Calculated properties

Formula; Symmetry; Case; Functional; Remark; Result; experiment
rhombohedral barium titanate; -; +1.5% (0001) biaxial strain; DFT (PBE); -; theoretical band gap 2.69 eV; unstrained BaTiO3 (P4mm): band gap 3.05 eV (ceramic, 298 K)
Mo1 Se1 Te1; No. 164; -; PBE+D3(BJ); -; E_f -0.45 eV atom⁻¹; -
C5 Mo1 Zr4; No. 166; -; DFT (PBEsol); -; electronic density of states near the Fermi level (within about 0.2 eV) 0.249 states/eV per atom; -
S2 Se2 V1 Zr1; No. 156; cell parameters taken from HfZrS2Se2; DFT-LDA; -; "electronic density of states near the Fermi level (within about 0.2 eV) 0.540 states/eV per atom; DOS spin polarization near EF 85.75 %; maximum site-projected spin moment 1.158 μB"; -
Co1 Fe7; No. 71; +1% (001) biaxial strain; MACE-MPA-0 (machine-learned potential); -; "energy difference ΔE with respect to the unstrained lattice 2.960 meV/atom; average in-plane stress (σxx + σyy)/2 (tensile > 0) 3.939 GPa"; -
silicon diselenide; No. 180; -; DFT (PBE); -; E_f -0.20 eV atom⁻¹; SiSe2 (phase not stated): formation enthalpy -177.6 kJ/mol (single crystal, 298.15 K, fluorine combustion calorimetry)
Nb2Cr2CN; P4mm; -1.5% uniaxial strain along [100]; r²SCAN+rVV10; -; theoretical band gap 0.00 eV; -
Mo1 Re1 Se4; No. 187; -; DFT-LDA; -; electronic density of states near the Fermi level (within about 0.2 eV) 0.547 states/eV per atom; -
Ag1 Ca1; No. 63; -; PBE+D3(BJ); -; E_f -0.28 eV atom⁻¹; formation enthalpy -56 kJ/mol (alpha-TlI type, solution calorimetry)
Ti2CdPb; Pmmm; -; PET-OMAD-S (machine-learned potential); -; "Hill shear modulus 39.99 GPa; VRH-averaged elastic modulus E 105.2 GPa; Poisson's ratio from the Hill-averaged bulk and shear moduli 0.316; polycrystalline longitudinal sound velocity 4.038 km s⁻¹; isotropic aggregate VS 2.097 km s⁻¹; Debye temperature (elastic) 262.0 K"; -
Ge1 O8 Si2 Sn1; No. 1; +1.6% strain along [001], no Poisson relaxation; HSE06@PBE; -; theoretical band gap 4.73 eV; -
Ge3In2O6; I4/mmm; -; r2SCAN meta-GGA; -; average electron effective mass 0.72 m0; -
In4TeSe2S; P3m1; -; MACE-MPA-0+D3(BJ) (machine-learned potential); -; "single-crystal elastic constant C44 5.18 GPa; Poisson's ratio from the Hill-averaged bulk and shear moduli 0.313"; -
hafnium nitride; No. 225; cell parameters taken from TiN; DFT (PBEsol); without LO-TO splitting; highest phonon wavenumber at q = 0 (without LO–TO splitting) 724 cm⁻¹; -
tantalum disulfide; -; two-dimensional crystal; DFT (PBE); -; lowest zone-center optical phonon frequency (negative if imaginary) 207.5 cm⁻¹; -
Ca1 N1 P1 Zr1; No. 160; -; PET-OMAD-S (machine-learned potential); -; average volume per atom 16.4 Å³ per atom; -
Co2 Ge1 Ni2 Si1; No. 156; 2.5 GPa; r2SCAN meta-GGA; doubtful; magnetic moment 0.31 Bohr magnetons per atom; -
Ca3 S1 Se2; No. 156; -; DFT (PBE); -; average volume per atom 25.7 Å³ per atom; -
CoB; Pnma; -2.4% uniaxial strain along [010]; PET-OMat-S (machine-learned potential); -; "energy difference ΔE with respect to the unstrained lattice 4.995 meV/atom; uniaxial stress (tension positive) -8.239 GPa"; -
RbAg2SbTe4; I-42m; -; DFT-LDA; -; average volume per atom 33.8 Å³ per atom; -
Nb1 O6 Sr2 Ti1; No. 123; +0.8% uniaxial deformation along [001]; PET-MAD-S 1.6 (machine-learned potential); -; "energy difference ΔE with respect to the unstrained lattice 0.679 meV/atom; uniaxial stress (tension positive) 2.183 GPa"; -
Ba1 Fe1 O5 Y2; No. 71; -; LDA+U; -; magnetic moment 0.44 Bohr magnetons per atom; -
O6 Te1 W1; No. 148; -; DFT (PBEsol); -; theoretical band gap 1.63 eV; -
O6 Pb1 Sn1 Ti2; No. 123; 1.5 GPa; CHGNet 0.3.0 (machine-learned potential); -; average volume per atom 12.3 Å³ per atom; -
YScGaN3; P3m1; -; r²SCAN+D3(BJ); -; "directional harmonic mean hole mass ⟨1/mh*⟩⁻¹ 0.675 m0; Hill shear modulus 87.79 GPa; VRH-averaged elastic modulus E 230.0 GPa; single-crystal elastic constant C11 360.3 GPa; single-crystal elastic constant C12 145.5 GPa"; -
Ba1 O6 Ru2 Sr1; No. 123; -; DFT (PBE); doubtful; magnetic moment 0.36 Bohr magnetons per atom; -
Al1 La2 O6 Ru1; No. 87; +1.2% uniaxial deformation along [001]; MACE-MPA-0 (machine-learned potential); -; average volume per atom 12.0 Å³ per atom; -
Ni1 Pd1 Si1; No. 216; -; DFT (PBEsol); -; lowest zone-center optical phonon frequency (negative if imaginary) 217.1 cm⁻¹; -
Al1 O6 Sc3; No. 146; -3% uniaxial deformation along [0001]; PET-MAD-S 1.6 (machine-learned potential); -; average volume per atom 10.6 Å³ per atom; -
Hg2 Pb2 Se1 Te3; No. 6; -; DFT-LDA; -; average volume per atom 31.9 Å³ per atom; -
Ga3 In1 S4; No. 156; -1% (0001) biaxial strain; r²SCAN+D3(BJ); -; theoretical band gap 1.83 eV; -
B1 lithium chloride; -; 3 GPa; revPBE+D3(BJ); -; average electron effective mass 0.43 m0; -